Simulation summary

| compound | symmetry | case | functional | 300 K lattice-scattering resistivity in the basal plane [μΩ-cm] | ρph(300 K) along c [μΩ-cm] | λ | electronic mean free path ℓ at 300 K [nm] | observed |
|---|---|---|---|---|---|---|---|---|
| TaMo2N3 | R32 | - | r2SCAN | 36.64 | 27.68 | 1.134 | 2.430 | - |
| NbWGe2Si2 | P4mm | - | r2SCAN | 13.67 | 51.59 | 0.202 | 13.02 | - |
| BaZn2AgSi | I4mm | - | r2SCAN | 34.38 | 34.12 | 0.711 | 5.118 | - |
| MgPd5P | P4/mmm | - | r2SCAN | 12.74 | 8.718 | 0.172 | 18.12 | - |
| InPtPd2 | P4/mmm | - | r2SCAN | 12.84 | 9.909 | 0.274 | 10.77 | - |
| PtZn3 | P-6m2 | - | r2SCAN | 10.13 | 7.580 | 0.396 | 11.34 | - |
| lanthanum aluminum germanide (LaAlGe) | P6/mmm | lattice fixed to that of LaGaGe | r2SCAN | 43.16 | 57.54 | 0.398 | 6.958 | unstrained LaAlGe (body-centred tetragonal, LaPtSi type, I41md): resistivity 68 μΩ cm (single crystal, 300 K) |
| V2Ru3In | P4/mmm | - | PBEsol | 53.67 | 517.2 | 1.079 | 2.579 | - |